Simulation summary

HfN$_2$Nb [P$\bar{3}$m1, No. 164], 2 + 2 superlattice by PBEsol+DMFT → largest local d moment surviving at long times in the paramagnet 0.000 μ_B, maximum short-time (τ = 0) d-shell moment 1.573 μ_B, mass enhancement factor 1.034
CoFeGaV [F$\bar{4}$3m, No. 216], -0.8% biaxial strain in the (001) plane by PBEsol+DMFT → largest local d moment surviving at long times in the paramagnet 0.554 μ_B, maximum short-time (τ = 0) d-shell moment 1.789 μ_B, mass enhancement factor 1.792
La$_4$O$_4$Pb$_3$Sn [I4mm, No. 107] by PBEsol → enthalpy of formation -2.19 eV per atom
Ga3AlN3As [P3m1], +1.2% shear strain between [1-100] and [11-20] by r2SCAN+SOC → D(E) averaged from about 0.2 eV below to about 0.2 eV above E$_F$ 0.104 states/eV per atom, ΔE vs. the undeformed cell 0.321 meV/atom, tangential stress 0.758 GPa
Hg$_7$S$_2$Te$_5$ [R3m, No. 160] by r²SCAN → density 7.638 g/cm3, avg. NN distance r$_{NN}$ 2.724 Å, lattice parameter along the a axis 4.523 Å, c lattice constant 77.53 Å, average distance from the Hg site to its 4 nearest neighbors 2.773 Å
AsO$_4$Sb [I4$_1$/a, No. 88] by HSE06@PBE → calculated E$_g$^dir 3.471 eV
ordered Mg$_{0.75}$Cd$_{0.25}$O [Pmmm, No. 47] by SCAN0 → calculated E$_g$^dir 5.540 eV
3R-tungsten disulfide [R3m, No. 160], +1.2% shear strain between [11-20] and [1-100] by rVV10 (remark: without LO-TO splitting) → ω$_{max}$(Γ) 412 cm⁻¹; vs lab value: unstrained WS2 (P63/mmc): highest zone-centre phonon 438.3 cm⁻¹ (powder, 300 K, infrared reflectance)
Li3NbO4 [Imm2] by WC → calculated VBM–CBM gap 3.49 eV
CuGeTe [Pmn2$_1$, No. 31] by PBEsol → bulk modulus K 76 GPa
CuMoTi$_2$ [P4/mmm, No. 123] by HSE03+SOC → mean atomic volume 15.2 Å³/atom
WC-type molybdenum monocarbide by v2-sregTM → calculated VBM–CBM gap 0.00 eV; vs lab value: MoC (phase not stated): band gap 0 eV (a metal, no gap)
SZr$_2$ [P6$_3$/mmc, No. 194] by HSE06 → calculated VBM–CBM gap 0.00 eV
CSi$_6$Sn$_3$ [Cm, No. 8] by r²SCAN → mean atomic volume 21.9 Å³/atom
Cu$_3$Ir$_4$Sn$_2$ [P$\bar{3}$m1, No. 164] by r²SCAN → enthalpy of formation 0.05 eV per atom
MnRhPtIn [F-43m] by r²SCAN → frequency of the lowest Γ-point optical mode (negative values denote imaginary frequencies) 134.6 cm⁻¹